Band gap: theory against experiment

MnSiN2 (Pna21)
- calculated, LDA: 1.42 eV
- calculated, r²SCAN: 2.48 eV
- calculated, PBE0: 4.68 eV
- calculated, GGA-PBE: 1.50 eV
- calculated, HSE06: 3.87 eV
- calculated, GW (G0W0@r2SCAN): 3.81 eV
- calculated, mBJ: 2.56 eV
- calculated, GGA-PBEsol: 1.32 eV
- expt.: 3.5 eV (powder, diffuse reflectance)

rock-salt BaO
- calculated, GW (G0W0@LDA): 3.38 eV
- calculated, r²SCAN: 2.38 eV
- calculated, LDA: 1.73 eV
- calculated, GW (G0W0@r2SCAN): 3.84 eV
- calculated, GW (G0W0@PBEsol): 3.20 eV
- calculated, GGA-PBE: 2.10 eV
- calculated, PBE0: 4.03 eV
- calculated, GW (G0W0@PBE): 3.23 eV
- expt.: 3.98 eV (NaCl structure, 2 K, direct, at X)

alpha-AlH3
- calculated, GW (G0W0@PBEsol): 4.36 eV
- calculated, PBE0: 4.40 eV
- calculated, mBJ: 4.13 eV
- calculated, GW (G0W0@r2SCAN): 4.87 eV
- calculated, GW (G0W0@PBE): 4.50 eV
- calculated, r²SCAN: 3.01 eV
- calculated, rMGGAC: 2.99 eV
- calculated, GGA-PBE: 2.18 eV
- expt.: 3.72 eV (optical gap, powder, UV-vis diffuse reflectance absorption edge)

CaV2O4 (Pnma)
- calculated, GGA-PBEsol: 0.00 eV
- calculated, optB88-vdW: 0.00 eV
- calculated, r²SCAN: 0.58 eV
- calculated, r2SCAN+rVV10: 0.56 eV
- expt.: 0.07 eV (optical gap, calcium ferrite type, polycrystal, onset of interband conductivity, optical conductivity)

KHg (P-1)
- calculated, GGA-PBE: 0.00 eV
- calculated, GGA-PBEsol: 0.00 eV
- calculated, r²SCAN: 0.00 eV
- expt.: 0 eV (a metal, no gap)

YCo9Si4 (I4/mcm)
- calculated, r²SCAN: 0.00 eV
- expt.: 0 eV (a metal, no gap)

NbReSi (Ima2)
- calculated, r²SCAN: 0.00 eV
- expt.: 0 eV (a metal, no gap)

RuO2 (P42/mnm)
- calculated, LDA: 0.00 eV
- calculated, PBEsol+DMFT: 0.00 eV
- calculated, PBE0: 1.46 eV
- calculated, SCAN+rVV10: 0.00 eV
- calculated, optB86b-vdW: 0.00 eV
- calculated, HSEsol: 0.00 eV
- calculated, GGA-PBEsol: 0.00 eV
- calculated, TPSS: 0.00 eV
- expt.: 0 eV (a metal, no gap)

perovskite CeScO3
- calculated, GGA-PBE: 0.14 eV
- calculated, r2SCAN+U: 1.87 eV
- calculated, r²SCAN: 0.79 eV
- calculated, HSE06: 3.61 eV
- expt.: 2.91 eV

1T''-NbTe2
- calculated, GGA-PBE: 0.00 eV
- calculated, r²SCAN: 0.00 eV
- calculated, optB86b-vdW: 0.00 eV
- calculated, SCAN: 0.00 eV
- calculated, rev-vdW-DF2: 0.00 eV
- calculated, HSE06: 0.00 eV
- calculated, LAK: 0.00 eV
- calculated, GGA-PBEsol: 0.00 eV
- expt.: 0 eV (a metal, no gap)

YbAs (Fm-3m)
- calculated, GGA-PBEsol: 0.00 eV
- calculated, GGA-PBE: 0.00 eV
- calculated, AM05: 0.00 eV
- calculated, r²SCAN: 0.00 eV
- calculated, LDA: 0.00 eV
- calculated, OFR2: 0.00 eV
- calculated, PBE0: 0.00 eV
- calculated, HSE06, corrected for spin-orbit coupling: 0.00 eV
- expt.: 0 eV (a metal, no gap)

antifluorite Mg2Ge
- calculated, LDA: 0.31 eV
- calculated, PBE0: 1.18 eV
- calculated, GW (G0W0@PBEsol): 0.51 eV
- calculated, GW (G0W0@PBE): 0.53 eV
- calculated, HSE06: 0.52 eV
- calculated, GW (G0W0@HSE06): 0.56 eV
- calculated, QSGW: 0.80 eV
- calculated, r²SCAN: 0.43 eV
- expt.: 0.53 eV (300 K, indirect)

PuRh3 (Pm-3m)
- calculated, GGA-PBE: 0.00 eV
- calculated, LDA: 0.00 eV
- calculated, GGA-PBEsol: 0.00 eV
- calculated, HSE06: 0.00 eV
- calculated, rVV10: 0.00 eV
- calculated, SG4: 0.00 eV
- calculated, r²SCAN: 0.00 eV
- calculated, SCAN+rVV10: 0.00 eV
- expt.: 0 eV (AuCu3 type, metallic, no gap)

LuOsB2 (Pnma)
- calculated, r²SCAN: 0.00 eV
- expt.: 0 eV (B2LuRu type, a metal, no gap)

LaNiAsO (P4/nmm)
- calculated, HSE06: 0.00 eV
- calculated, GGA-PBE: 0.00 eV
- calculated, r²SCAN: 0.00 eV
- expt.: 0 eV (ZrCuSiAs type, a metal, no gap)

CrAs (Pnma)
- calculated, SCAN: 0.00 eV
- calculated, r²SCAN: 0.00 eV
- calculated, RPBE: 0.00 eV
- calculated, LDA: 0.00 eV
- calculated, GGA-PBE: 0.00 eV
- calculated, GGA-PBEsol: 0.00 eV
- expt.: 0 eV (MnP type, a metal, no gap)